According to AM05, CoPtSi2 in No. 31 has a near-Fermi-level density of states (DOS, window half-width ≈ 0.2 eV) of 0.215 states/eV per atom.
At the r2SCAN-L level, YPdCd4 in No. 216 shows a near-Fermi-level density of states (DOS, window half-width ≈ 0.2 eV) of 0.652 states/eV per atom.
At the DFT (PBEsol) level, Zr2VFe3 in No. 166 (8 GPa) shows a near-Fermi-level density of states (DOS, window half-width ≈ 0.2 eV) of 0.954 states/eV per atom, a spin polarization near the Fermi level of -23.13 % and a maximum local spin moment of 0.742 Bohr magnetons.
At the DFT (PBEsol) level, Nb4W3Mo2 in P-3m1 shows a near-Fermi-level density of states (DOS, window half-width ≈ 0.2 eV) of 0.504 states/eV per atom, an isotropic shear modulus μ (Hill approximation) of 99.45 GPa, a modulus of elasticity (Hill average) of 263.2 GPa, an elastic constant C11 of 376.1 GPa, an elastic constant C12 of 182.4 GPa and an elastic constant C13 of 190.8 GPa.
According to OFR2, TiCuAl2 in No. 99 has a near-Fermi-level density of states (DOS, window half-width ≈ 0.2 eV) of 0.653 states/eV per atom and a mean Fermi velocity ⟨v_F⟩ of 3.876 10⁵ m/s.
At the HSE06 hybrid DFT level, Mg2Cu2Al in No. 71 shows a near-Fermi-level density of states (DOS, window half-width ≈ 0.2 eV) of 0.265 states/eV per atom.
According to TASK, Nb6VAl in Pm-3 has a near-Fermi-level density of states (DOS, window half-width ≈ 0.2 eV) of 0.935 states/eV per atom.
At the HSE06 hybrid DFT level, ErPdSn in No. 189 shows a near-Fermi-level density of states (DOS, window half-width ≈ 0.2 eV) of 0.290 states/eV per atom, a spin polarization near the Fermi level of -5.15 % and a maximum local spin moment of 3.035 Bohr magnetons. In experiments on ErPdSn (Pnma), the ordered moment is 9 μB (for Er, at 1.5 K).
At the HSE06 hybrid DFT level, MgRuNi2C in No. 123 shows a near-Fermi-level density of states (DOS, window half-width ≈ 0.2 eV) of 0.102 states/eV per atom.
According to r2SCAN-L, Pb4HgS3Se2 in No. 107 has a near-Fermi-level density of states (DOS, window half-width ≈ 0.2 eV) of 0.063 states/eV per atom.
At the r2SCAN+rVV10 level, Au2AgAl in No. 71 shows a near-Fermi-level density of states (DOS, window half-width ≈ 0.2 eV) of 0.264 states/eV per atom and a mean Fermi velocity ⟨v_F⟩ of 11.31 10⁵ m/s.
At the HSE06 hybrid DFT level, Ru2Ga3 in No. 139 (lattice parameters set to Ru2Al3 values) shows a near-Fermi-level density of states (DOS, window half-width ≈ 0.2 eV) of 0.254 states/eV per atom.
According to BEEF-vdW, Ag2CuAl3 in No. 6 has a near-Fermi-level density of states (DOS, window half-width ≈ 0.2 eV) of 0.338 states/eV per atom.
According to rMGGAC, VW2CN2 in No. 5 (remark: doubtful: the run may have ended in a false, metastable or unconverged electronic or spin state) has a near-Fermi-level density of states (DOS, window half-width ≈ 0.2 eV) of 0.357 states/eV per atom.
At the DFT-LDA level, NiCu2Al in No. 123 (lattice parameters set to TiCu2Al values) shows a near-Fermi-level density of states (DOS, window half-width ≈ 0.2 eV) of 0.450 states/eV per atom, a mean Fermi velocity ⟨v_F⟩ of 5.425 10⁵ m/s and a maximum local spin moment of 0.000 Bohr magnetons.
According to DFT (PBEsol), Nb2TiSiC4 in No. 156 (+2.4% strain along [11-20], no Poisson relaxation) has a near-Fermi-level density of states (DOS, window half-width ≈ 0.2 eV) of 0.404 states/eV per atom, a strain energy per atom of 6.149 meV atom⁻¹ and a longitudinal stress in uniaxial tension (+) or compression (−) of 6.272 GPa.